We ran r²SCAN on CaHN in #62 and found that its static dielectric constant is 26. When calcium trisulfide in #41 is calculated with HSE06, the volume is 23 Å³ per atom. When Ir<sub>3</sub>Cu in #166 is calculated with MACE-MPA-0 (machine-learned potential), the elastic constant C44 is 101.1 GPa, the Poisson's ratio (Hill average) is 0.307, the longitudinal speed of sound in a polycrystal is 5.143 km/s, the transverse speed of sound in a polycrystal is 2.715 km/s and the elastic Debye temperature is 375.1 K. We ran HSE06 on Mg<sub>2</sub>Co<sub>3</sub>Ga in #166 (+2% biaxial strain in the (0001) plane) and found that its density of states within about 0.2 eV of the Fermi level is 0.191 states/eV per atom, its spin polarisation near the Fermi level is 30.62 % and its largest spin moment on one atom is 2.031 μB. When Cu2ZnAl2Se5 in Cm is calculated with AM05+U, the calculated band gap is 0.9 eV. We ran HSE06+D3(BJ) on TiSn3S3Se5 in P3m1 (+1.6% uniaxial strain along [1-100]) (remark: doubtful: the cells may differ in a second way, such as a distortion that only some of them made, so their differences needn't come from the stated change) and found that its calculated band gap is 1.0 eV. When Y<sub>2</sub>TiNiCu<sub>2</sub>Al<sub>3</sub> in #38 is calculated with vdW-DF3-opt2, the density of states within about 0.2 eV of the Fermi level is 0.886 states/eV per atom. When orthorhombic copper metagermanate in #51 is calculated with HSE06 (remark: not the ground state; doubtful: it includes the strain energy of another functional's geometry), the formation energy is -1.3 eV per atom. We ran HSE06 on SrZrPt2 in P4/mmm and found that its density of states within about 0.2 eV of the Fermi level is 0.495 states/eV per atom, its shear modulus (Hill average) is 39.97 GPa, its Young's modulus (Hill average) is 104.8 GPa, its elastic constant C11 is 163.0 GPa, its elastic constant C12 is 72.78 GPa and its elastic constant C13 is 49.40 GPa. When silver lanthanum double molybdate in #82 is calculated with r²SCAN, the hole mass (harmonic mean over directions) is 5.583 m_e. When BaSr5Ni2O8 in C2 is calculated with PBEsol, the bulk modulus is 90 GPa. When unstrained Cu2CdSnSe4 (I-42m) is measured, the volume is 24.26 Å³/atom (diffraction). When stannite copper cadmium tin selenide in #121 (+1.5% uniaxial strain along [001]) is calculated with r2SCAN+D3(BJ)+SOC, the volume is 24 Å³ per atom. When ordered In<sub>0.5</sub>Ga<sub>0.5</sub>P<sub>0.5</sub>As<sub>0.5</sub> in #160 (-4.5% biaxial strain in the (0001) plane) is calculated with r²SCAN, the lowest optical phonon at the zone centre (negative if imaginary) is 40.89 cm⁻¹. When SiPtO4 in P2/m is calculated with AM05 (remark: without LO-TO splitting), the highest zone-center phonon frequency is 843 cm⁻¹. When PtAu2 in Cmcm is calculated with rSCAN, the density of states within about 0.2 eV of the Fermi level is 0.335 states/eV per atom. When ordered Mg<sub>0.4</sub>Cd<sub>0.2</sub>Zn<sub>0.4</sub>Se in #44 is calculated with PET-OMat-S (machine-learned potential), the lowest optical phonon at the zone centre (negative if imaginary) is 39.58 cm⁻¹, the mean lattice thermal conductivity at 300 K is 6.569 W/(m K) and the mean lattice thermal conductivity at 300 K with a single isotope of each element is 6.802 W/(m K). When Cu<sub>2</sub>ZnGeSeS<sub>2</sub>Te in #8 is calculated with PET-MAD-S 1.6 (machine-learned potential), the volume is 21 Å³ per atom. We ran PET-MAD-S 1.6+D3(BJ) (machine-learned potential) on Ga4P3Sb in Amm2 and found that its formation energy is -0.4 eV per atom. When Sb<sub>2</sub>S<sub>2</sub>Te in #160 is calculated with LAK (remark: doubtful: it includes the strain energy of another functional's geometry), the formation energy is -0.1 eV per atom. We ran PBEsol on TiCu2Si in F-43m and found that its resistivity at 300 K is 50 μΩ cm. Experimentally, unstrained WO2 (P21/c) has a volume of 11.09 Å³/atom (diffraction). We ran LDA on WO2 in Fm-3m (+1% biaxial strain in the (001) plane) and found that its volume is 10 Å³ per atom. We ran r²SCAN on AlB<sub>2</sub>N<sub>2</sub>P in #119 and found that its formation energy is -0.7 eV per atom. We ran r²SCAN on ordered Mg<sub>0.5</sub>Cd<sub>0.5</sub>Te in #122 and found that its formation energy is -0.8 eV per atom. When NaMgAuF<sub>6</sub> in #149 is calculated with SCAN (remark: doubtful: a missing or small moment may come from starting with too little spin, or none), the density of states within about 0.2 eV of the Fermi level is 1.104 states/eV per atom. We ran LAK on TiPtNiZn in #119 (-0.75% uniaxial strain along [100]) (remark: doubtful: the average over energy may be far from the value at the Fermi level itself, and can even change the other way) and found that its density of states within about 0.2 eV of the Fermi level is 0.358 states/eV per atom. When CaAuSi in #129 is calculated with vdW-DF-cx, the density of states within about 0.2 eV of the Fermi level is 0.545 states/eV per atom. When ZrPt<sub>8</sub> in #139 is calculated with HSE06, the density of states within about 0.2 eV of the Fermi level is 0.709 states/eV per atom. When Pb<sub>6</sub>HfO<sub>8</sub> in #225 is calculated with HSE06, the calculated smallest direct gap is 0.818 eV. In experiments on GaTaO4 (P2/c), the band gap is 4.61 eV (powder, diffuse reflectance). We ran HSE06 on gallium orthotantalate in #65 and found that its calculated band gap is 3.6 eV. When tetragonal molybdenum(IV) oxide is calculated with mBEEF, the net magnetic moment is 0.7 μB per atom. We ran LDA on ordered GaAs<sub>0.4</sub>Sb<sub>0.6</sub> in #44 and found that its formation energy is -0.2 eV per atom. We ran r²SCAN on Sc<sub>2</sub>AsPO<sub>6</sub> in #160 and found that its volume is 14 Å³ per atom.